PET-OMat-S+D3(BJ) (machine-learned potential) gives Al2As6In5P in No. 44 a formation energy of -0.22 eV per atom. DFT-PBE gives B2CoNb in No. 62 a formation energy of -0.61 eV per atom. DFT-PBE predicts that GaAlNSb in Pmm2 has a formation energy of -0.12 eV per atom. DFT-PBEsol predicts that beta-quartz-type beryllium fluoride (remark: doubtful: it includes the strain energy of another functional's geometry) has a formation energy of -3.26 eV per atom. As measured, BeF2 (P3121) has a formation enthalpy of -1027 kJ/mol (298 K, Kubaschewski thermochemical tables). PET-OMat-S (machine-learned potential) gives A15 GeTa3 in No. 223 a formation energy of -0.16 eV per atom. DFT (LDA) gives Cl6ScV in No. 162 (remark: doubtful: it includes the strain energy of another functional's geometry) a formation energy of -1.83 eV per atom. DFT-PBE predicts that S3Zn in No. 115 has a formation energy of 0.01 eV per atom. MACE-MPA-0 (machine-learned potential) predicts that Ba2O9Sn3Sr in No. 123 has a formation energy of -2.33 eV per atom.